At the MACE-MPA-0 (machine-learned potential) level, HfNbV₄ (F4̄3m, #216) shows a volume per atom of 15.5 Å³ per atom.
According to optB88-vdW, blue gold (AuIn₂) (-0.75% uniaxial strain along [110]) has an electronic density of states near the Fermi level (within about 0.2 eV) of 0.348 states/eV per atom, a Fermi velocity averaged over the Fermi surface of 11.93 10⁵ m/s, a strain-induced change in total energy of 0.233 meV per atom and a σ (uniaxial, tension positive) of -0.400 GPa.
According to GFN1-xTB (tight binding), PbSi₅C₆ (Pmm2, #25) has a hole effective mass (harmonic mean over directions) of 1.344 m₀, a Voigt–Reuss–Hill shear modulus of 120.5 GPa, a Young's modulus (Voigt–Reuss–Hill average) of 297.6 GPa, a ν_VRH of 0.234 and a longitudinal sound velocity vl (polycrystalline) of 8.488 km/s.
According to r2SCAN, SrYScTe₄ (P2/m, #10) (+2.4% biaxial strain in the (001) plane) has a volume per atom of 37.1 Å³ per atom.
According to r2SCAN, ordered In₀.₈Al₀.₂N (R3m, #160) has a calculated Eg of 0.30 eV.
According to PBEsol, ordered Hf₀.₇₅Zr₀.₂₅O₂ (I4̄2m, #121) has a κl,avg (300 K) of 3.880 W/m·K, a 300 K lattice thermal conductivity (LTC) transverse to the c axis of 4.095 W/m·K, a lattice thermal conductivity κL along c at 300 K of 3.451 W/m·K and an average κL at 300 K (isotopically pure) of 3.884 W/m·K.
At the mBJ level, Hf₂PbSiO₈ (Cmm2, #35) shows a calculated Eg of 2.91 eV.
According to r²SCAN+D3(BJ), SrLa₂Te₂F₄ (I4/mmm, #139) has an enthalpy of formation of -3.45 eV per atom.
According to LDA, MoRuAg (I4mm, #107) has an electronic density of states near the Fermi level (within about 0.2 eV) of 0.725 states/eV per atom and a Fermi velocity averaged over the Fermi surface of 4.338 10⁵ m/s.
According to PBEsol, TiNbO4 (I-4m2) (+1% uniaxial strain along [001]) (remark: without LO-TO splitting) has a highest phonon wavenumber at q = 0 (without LO–TO splitting) of 608 cm^-1.
At the PET-OMat-S (machine-learned potential) level, SrAu₂P (I4̄m2, #119) shows a frequency of the lowest Γ-point optical mode (negative values denote imaginary frequencies) of 59.53 cm^-1.
According to MS0, CsKIn2Cl6 (R3) has a conduction-band effective mass of 0.49 m₀.
According to PBEsol, ordered CdSe₀.₅S₀.₂₅Te₀.₂₅ (Cmmm, #65) (remark: without LO-TO splitting) has a highest phonon wavenumber at q = 0 (without LO–TO splitting) of 195 cm^-1.
According to RPA@PBEsol, FeRuRhGe (F4̄3m, #216) (remark: doubtful: it includes the strain energy of another functional's geometry) has an enthalpy of formation of -0.33 eV per atom.
According to HSE06+BSE, LiCa₂AgBr₆ (R3, #146) has an electron–hole binding energy of the lowest direct excitonic state of 0.826 eV, an energy of the first bright exciton of 3.815 eV and an index of refraction at 589 nm (excitons included) of 2.017.
At the r2SCAN level, ordered NiSn₁.₂₅Ge₀.₇₅ (P4̄3m, #215) (remark: doubtful) shows an electronic density of states near the Fermi level (within about 0.4 eV) of 0.340 states/eV per atom.
At the PBEsol level, W₃Ti (Pm3̄n, #223) shows a ν_VRH of 0.332, a longitudinal sound velocity vl (polycrystalline) of 5.003 km/s, a transverse acoustic velocity vT in polycrystalline form of 2.509 km/s and a θD from elastic constants of 333.6 K.
According to SCAN, Li₂TiF₆ (Fm3̄m, #225) has a volume per atom of 12.1 Å³ per atom. Experiment gives Li2TiF6 (P42/mnm) a volume of 10.64 Å³/atom (diffraction).
At the PBEsol level, BaTa₂S₆ (P3̄1m, #162) (remark: without LO-TO splitting) shows a highest phonon wavenumber at q = 0 (without LO–TO splitting) of 394 cm^-1.
At the M06-2X level, Cd5HgSe4Te2 (P3m1) (+3% uniaxial strain along [11-20]) shows a calculated Eg of 2.89 eV.
According to PBEsol, Mg6ZrO8 (Fm-3m) has a Voigt–Reuss–Hill shear modulus of 93.03 GPa, a Young's modulus (Voigt–Reuss–Hill average) of 226.1 GPa, a C11 of 221.7 GPa, a C12 of 87.70 GPa and a C44 of 115.9 GPa.
According to r2SCAN, NiPtAg₂O₄ (P2/m, #10) (-3% uniaxial strain along [010]) has a volume per atom of 12.6 Å³ per atom.
At the LDA level, kesterite Cu₂ZnGeSe₄ (remark: without LO-TO splitting) shows a highest phonon wavenumber at q = 0 (without LO–TO splitting) of 256 cm^-1.
At the DD-RSH-CAM level, SrCoO₆Br (P312, #149) (-0.5% uniaxial strain along [0001]) shows a calculated smallest direct gap of 4.943 eV.
At the PBEsol+DMFT level, V2Ru3Zn (P4/mmm) (-2.4% uniaxial strain along [001]) shows a largest persistent d-electron local moment in the paramagnet of 0.126 μB, a highest instantaneous on-site magnetic moment of the d electrons of 1.781 μB and a ratio of the quasiparticle effective mass to the band mass of 1.227.
According to r²SCAN+D4, BaSrAgAuO₄ (P1̄, #2) has an enthalpy of formation of -1.63 eV per atom.
At the PBEsol level, Ag₄Si (Cmmm, #65) (on the lattice of Pd4Si) shows an electron-phonon coupling parameter of 0.276 and an average distance an electron travels between collisions at 300 K of 16.15 nm.
At the r2SCAN level, Pd₅Co (P4/mmm, #123) (on the lattice of Rh5Co) shows a magnetization M of 0.00 μB per atom.
At the r2SCAN level, ordered Mg₀.₇₅Hg₀.₂₅S₀.₅Se₀.₅ (R3m, #160) shows a conduction-band effective mass of 0.20 m₀.
At the r2SCAN level, Ti3Mn (Immm) (at 6 GPa) shows a volume per atom of 14.6 Å³ per atom.
At the PET-MAD-S 1.6 (machine-learned potential) level, KLi₂F₃ (Immm, #71) (-1.6% biaxial strain in the (010) plane) shows a volume per atom of 11.2 Å³ per atom.
At the PBEsol level, NaTlAg₂Te₂ (P3̄m1, #164) (remark: doubtful: the gap is so narrow that the bands may be inverted) shows a conduction-band effective mass of 0.04 m₀.